SrLaGaO4 (I4mm) by r2SCAN+rVV10 -> volume 13.2 Å³/atom
LiBeBO3 (P21) by r²SCAN -> volume 7.8 Å³/atom; vs experiment: LiBeBO3 (P-1): volume = 8.54 Å³/atom (293 K, diffraction)
AlNiSi (P4/nmm) by r²SCAN -> formation energy -0.48 eV/atom
GaI3 (Cmcm) by r2SCAN+D4 -> density 4.32 g/cm³, energy above competing phases 62 meV/atom; vs experiment: GaI3 (monoclinic, P21/c): density = 4.5 g/cm³ (298 K)
Pt2FeGa (I4/mmm) by r²SCAN -> formation energy -0.47 eV/atom
BC2P (I-42d) by r²SCAN -> density 3.39 g/cm³, energy above competing phases 131 meV/atom, cohesive energy 6.31 eV/atom
GaBeBS4 (I-4) by HSEsol -> calculated least direct gap 3.21 eV, density 3.24 g/cm³, energy above competing phases 26 meV/atom
scandium oxide chloride (Pmmn) by r2SCAN+rVV10 -> calculated excess of a free layer's least direct gap over its band gap 0.02 eV, depth of a free layer's highest filled level below the vacuum's 8.71 eV, step in the vacuum level across a free layer 0.00 eV, calculated excess of a free layer's band gap over the crystal's 0.05 eV, net moment of a free layer 0 μB per nm²
AuCsSe3 (C2/c) by vdW-DF3-opt2 -> volume 30.6 Å³/atom; vs experiment: volume = 31.67 Å³/atom (diffraction)
OsCoTaGe (F-43m) by r²SCAN -> net magnetic moment 0.50 μB/atom
BaC2O4F2 (Ccce) by HSE -> calculated band gap 7.59 eV
PtCoFe3 (Pnma) by GGA-PBE -> net magnetic moment 2.09 μB/atom
FeW2B2 (P4/mbm) by GGA-PBEsol -> density 14.39 g/cm³, states at Fermi level 0.48 per eV per atom
NiCrSb2 (P-3m1) by r²SCAN -> formation energy -0.16 eV/atom
Cr2BPS6 (P21/m) by GGA-PBE -> net magnetic moment 0.00 μB/atom
CoKO2 (P4/nmm) by r2SCAN+U+rVV10 -> formation energy -1.42 eV/atom
α-Sr2VO4 (I4/mmm) by r2SCAN+rVV10 -> volume 12.9 Å³/atom; vs experiment: volume = 13.22 Å³/atom (diffraction)
CsSbS2 (P21/c) by HSE -> calculated least direct gap 2.79 eV
VLiSi2O6 pyroxene, element: Li by r2SCAN+U -> energy above rivals once emptied of Li 61 meV per atom
V2Cs6Cl5F7 (P4/mmm), double counting: following, kelvin: 600 by PBEsol+DMFT at 600 K -> magnetic ions' share of the states at the poorer edge of the gap by DMFT, taken as 0 if there is no gap or a wide band sets it 0.0 %
InTaO4 (C2/c) by r²SCAN -> density 8.50 g/cm³, energy above competing phases 83 meV/atom, cohesive energy 6.17 eV/atom
nickel(I) fluoride (I-4m2) by r²SCAN -> volume 10.9 Å³/atom
Tl5SmLi4 (P4/m) by r²SCAN (remark: 4f moments left out) -> net magnetic moment 0.00 μB/atom
aluminium trichloride (C2/m) by G0W0@r2SCAN, before the exciton -> calculated band gap by G0W0, before the exciton 8.36 eV
TiNbO4 (Cmmm) by GGA-PBE -> volume 11.3 Å³/atom
Ga4Ti2Sc3 (P63/mcm) by GGA-PBE -> density 5.13 g/cm³, energy above competing phases 47 meV/atom, cohesive energy 4.20 eV/atom, states at Fermi level 0.87 per eV per atom
Mn3K2F6 (C2/m) by r2SCAN+U -> volume 21.6 Å³/atom
GeSiHF7 (R3m) by rev-vdW-DF2 -> volume 16.4 Å³/atom
LaPSe (Pnma) by GGA-PBE -> formation energy -1.50 eV/atom
lead selenohypodiphosphate (P-31c) by HSE -> calculated least direct gap 1.61 eV
Mn4OSe3 (R3m) by r²SCAN -> formation energy -1.10 eV/atom
Pb6RhLi (R-3) by r²SCAN -> density 10.06 g/cm³, energy above competing phases 84 meV/atom, cohesive energy 3.06 eV/atom, states at Fermi level 0.44 per eV per atom